Calculated properties

When BaBeF₄ [I4₁/a, No. 88] is calculated with r²SCAN0, the calculated bandgap energy is 11.14 eV. When Cr₂F₅ [C2/c, No. 15] (transition: Néel) is calculated with r²SCAN+U fit to orders, the Weiss constant from a fit to ordered spin states is -12 K. In the lab, it shows a Curie-Weiss temperature of -95 K (from the magnetic susceptibility). When LaGaN₂ [I4̄2d, No. 122] is calculated with HSEsol, the E_f is -0.93 eV atom⁻¹. We ran r2SCAN on Fe₂VO₄ [Imm2, No. 44] and found that its E_f is -1.98 eV atom⁻¹. When CoZrF₆ [Amm2, No. 38] is calculated with r²SCAN+U, the theoretical density is 3.32 g cm⁻³ and the energy above the convex hull of competing phases is 117 meV/atom. When Pt2NiGe [Fmmm] is calculated with r2SCAN, the theoretical density is 15.60 g cm⁻³, the energy above the convex hull of competing phases is 16 meV/atom, the cohesive energy of the solid is 5.29 eV atom⁻¹ and the density of states at the Fermi level is 0.25 per eV per atom. When anatase (TiO₂) is calculated with r2SCAN, the cell volume per atom is 11.4 A^3/atom. As measured, it has a volume of 11.36 Å³/atom (diffraction). When LiMgN [P3m1, No. 156] is calculated with HSE06, the calculated bandgap energy is 3.29 eV. In experiments on LiMgN (alloy, Fm-3m), the band gap is 3.3 eV. When BaAg₂Si₂ [I4/mmm, No. 139] (no spin) is calculated with r2SCAN, the bulk modulus B_0 is 70 GPa. When MnAl₂SiO₆ [C2, No. 5] is calculated with r²SCAN+U, the theoretical density is 3.83 g cm⁻³. We ran HSE06 on HgBr [I4/mmm, No. 139] and found that its calculated minimum direct band gap is 3.41 eV. When cubic EuCl₂ is calculated with r²SCAN+rVV10, the maximum atomic magnetic moment μ_max is 6.90 Bohr magnetons, the magnetic polarization J is 1.00 T and the E(lowest non-FM order) − E(FM) is 2 meV per magnetic atom.